Calculated properties

GaScAl2N4 [Cm] / r2SCAN+rVV10 / V/N 9.3 Å3/atom
tetragonal Li2 Pb1 Ra1 Se4 [I-42m] / DFT (r2SCAN) / ΔEf -1.23 eV/atom
monoclinic Al3 N4 Sc1 [Pm] / hybrid DFT (HSE06) / computed electronic band gap 4.92 eV
tetragonal Ge1 Sc4 Sn3 Ta4 [I4mm] / DFT (r2SCAN) / V/N 20.8 Å3/atom
Au2Cu2SnSb [I4mm], -2% biaxial strain in the (001) plane / r2SCAN-L / electronic density of states near the Fermi level (within about 0.2 eV) 0.327 states/eV per atom
cubic S2 Sn1 [Fd-3m], -2.4% uniaxial strain along [001] / DFT (r2SCAN) (remark: without LO-TO splitting) / maximum zone-center phonon frequency (no LO-TO splitting) 324 cm-1 [lab value: unstrained S2 Sn1 (P-3m1): highest zone-centre phonon = 339 cm⁻¹ (single crystal, room-temperature far-infrared reflectivity)]
rhombohedral F1 N1 Th1 [R-3m], +2.25% biaxial strain in the (0001) plane / hybrid DFT (HSE06) / unit-cell parameter a 4.087 Å / unit cell dimension c 19.93 Å / crystal density 9.162 g/cm3 / mean distance to the closest neighbouring atom 2.410 Å / distance from fluorine to the furthest atom in its first coordination sphere 2.922 Å / ε⊥ (normal to the (0001) plane) -1.867 % [lab value: unstrained F1 N1 Th1 (R-3m): a = 4.009, c = 20.229 Å]
ReO3-type CaZrF6, +1.6% biaxial strain in the (001) plane / hybrid DFT (HSE06) / computed electronic band gap 9.14 eV